OsLa6I10 (P-1) by HSE -> calculated minimum vertical gap between the valence and conduction bands 0.78 eV
ordered Mg0.5Zn0.5Te (I-42d) by HSE -> calculated minimum vertical gap between the valence and conduction bands 2.72 eV
ThY2CaTe6 (P2_1/m) by HSE -> calculated minimum vertical gap between the valence and conduction bands 1.75 eV
ZrH4Si2O4 (P-4m2) by HSE -> calculated minimum vertical gap between the valence and conduction bands 6.31 eV
RbOsCl6 (R-3) by HSE -> calculated minimum vertical gap between the valence and conduction bands 2.48 eV, density ρ 3.35 g/cm3
CaSiP2 (Fdd2) by r2SCAN+rVV10 -> calculated minimum vertical gap between the valence and conduction bands 1.60 eV
Na2PdS2 (Cmc21) by HSE -> calculated minimum vertical gap between the valence and conduction bands 2.58 eV
V4O9 (Cm) by HSE -> calculated minimum vertical gap between the valence and conduction bands 0.80 eV
CrLaOTe2 (Pnma) by HSE -> calculated minimum vertical gap between the valence and conduction bands 1.32 eV
AlFeAc2O6 (P4/mbm) by r2SCAN+U -> calculated minimum vertical gap between the valence and conduction bands 2.70 eV
ErTbCl6 (P-3) by HSE (remark: 4f levels left out) -> calculated minimum vertical gap between the valence and conduction bands 5.21 eV
SrLaLuO4 (Pmc21) by HSE -> calculated minimum vertical gap between the valence and conduction bands 4.62 eV
bismuth trioxide (Pnma) by HSE -> calculated minimum vertical gap between the valence and conduction bands 3.34 eV [observed: Bi2O3 (β, tetragonal, P-421c): band gap 2.58 eV]
rubidium fluoroborate (I-42m) by HSE -> calculated minimum vertical gap between the valence and conduction bands 9.99 eV
HgBiSe2Br (C2/m) by HSE -> calculated minimum vertical gap between the valence and conduction bands 1.23 eV
ThTeSe (R-3m) by HSE -> calculated minimum vertical gap between the valence and conduction bands 2.50 eV
Sr4SiI4 (P2_1/m) by HSE -> calculated minimum vertical gap between the valence and conduction bands 0.98 eV
barium cadmium niobate (P-3m1) by r²SCAN -> calculated minimum vertical gap between the valence and conduction bands 3.62 eV
PbCs2I2Cl2 (I4/mmm) by HSEsol -> calculated minimum vertical gap between the valence and conduction bands 2.97 eV, density ρ 4.43 g/cm3 [observed: optical gap 3.01 eV (diffuse reflectance)]
NbO2I (Pnma) by HSE -> calculated minimum vertical gap between the valence and conduction bands 1.90 eV
BiSrK (P4/nmm) by HSE -> calculated minimum vertical gap between the valence and conduction bands 1.23 eV
ZrICl (C2/m) by HSE -> calculated minimum vertical gap between the valence and conduction bands 1.06 eV
NbHfLuO6 (P-1) by HSE -> calculated minimum vertical gap between the valence and conduction bands 4.97 eV
scheelite-type yttrium vanadate by HSE -> calculated minimum vertical gap between the valence and conduction bands 4.40 eV [observed: YVO4 (zircon, I41/amd): band gap 3.8 eV (single crystal, optical absorption and reflectance)]